{"formula": "HfTaC2", "sg": "R-3m", "xc": "SevenNet-0 (machine-learned potential)", "mean atomic volume [Å3/atom]": 11.9}
{"formula": "trigonal CGe2Si3", "sg": "P3m1, No. 156", "case": "pressure: 2 GPa", "xc": "GFN1-xTB (tight binding)", "density of states N(E) averaged over approximately E_F ± 0.2 eV [states/eV per atom]": 0.089}
{"formula": "cubic Ge5Si3", "sg": "P-43m, No. 215", "xc": "GGA-PBE", "lowest zone-center optical phonon frequency (negative if imaginary) [1/cm]": 85.97}
{"formula": "trigonal BiNaSeTe", "sg": "P3m1, No. 156", "xc": "AM05", "mean atomic volume [Å3/atom]": 36.5}
{"formula": "orthorhombic MgO2Sn", "sg": "Pmm2, No. 25", "case": "Pmm2 ordering, 75% unlike pairs", "xc": "r²SCAN+D3(BJ)", "ΔE_f [eV atom⁻¹]": -1.92}
{"formula": "tetragonal AsCa2Rb2Sb", "sg": "P4mm, No. 99", "case": "biaxially strained by +1.5% in the (001) plane, cell otherwise fixed", "xc": "HSE06@PBE", "theoretical minimum direct band gap [eV]": 2.054}
{"formula": "cubic cadmium monoxide (CdO)", "sg": "F-43m, No. 216", "lab value": "CdO (Fm-3m): volume 12.94 Å³/atom (diffraction)", "xc": "r²SCAN", "mean atomic volume [Å3/atom]": 16.5}
{"formula": "cadmium thiochromite thiospinel", "case": "ferromagnetic order", "lab value": "CdCr2S4 (normal cubic spinel, Fd-3m): ordered moment 3 μB (single crystal, for Cr, 2 K, SQUID magnetometry)", "xc": "GGA-PBE", "max. atomic spin moment m_s [Bohr magnetons]": 2.759}
{"formula": "Nb3V3As2", "sg": "R32", "xc": "SevenNet-l3i5 (machine-learned potential)", "bulk modulus K [GPa]": 212}
{"formula": "cubic Mn3NZn", "sg": "Pm-3m, No. 221", "xc": "SCAN", "remark": "not the ground state; doubtful", "ΔE_f [eV atom⁻¹]": -0.34}
{"formula": "SnPtSe4", "case": "sheet, +2% biaxial strain in its plane", "xc": "GGA-PBEsol", "EA [eV]": 4.67}
{"formula": "EuCa", "sg": "P4/mmm", "xc": "r²SCAN", "remark": "not the ground state", "mean atomic volume [Å3/atom]": 43.4}
{"formula": "orthorhombic HfSi8Ti3", "sg": "Amm2, No. 38", "case": "(100) plane strained biaxially by -1%", "xc": "GGA-PBE", "mean atomic volume [Å3/atom]": 14.7}
{"formula": "NiCO3", "sg": "R-3c", "case": "spins alternating (10-10) planes", "lab value": "NiCO3 (R-3c): density 4.39 g/cm³ (298 K)", "xc": "GGA-PBE", "crystallographic density D_x [g/cm3]": 4.277, "average distance from each atom to its closest neighbor [Å]": 1.454}
{"formula": "orthorhombic Ag3Sn", "lab value": "volume 18.49 Å³/atom (diffraction)", "xc": "PET-MAD-S 1.6 (machine-learned potential)", "mean atomic volume [Å3/atom]": 18.9}
{"formula": "hcp La", "sg": "P63/mmc", "case": "-0.8% biaxial strain in the (0001) plane", "xc": "GGA-PBEsol", "density of states N(E) averaged over approximately E_F ± 0.2 eV [states/eV per atom]": 1.832, "mean Fermi velocity ⟨v_F⟩ [10⁵ m/s]": 3.823, "E_strained − E_unstrained [meV atom⁻¹]": 0.618, "half-trace of the in-plane stress tensor (compression negative) [GPa]": -0.393}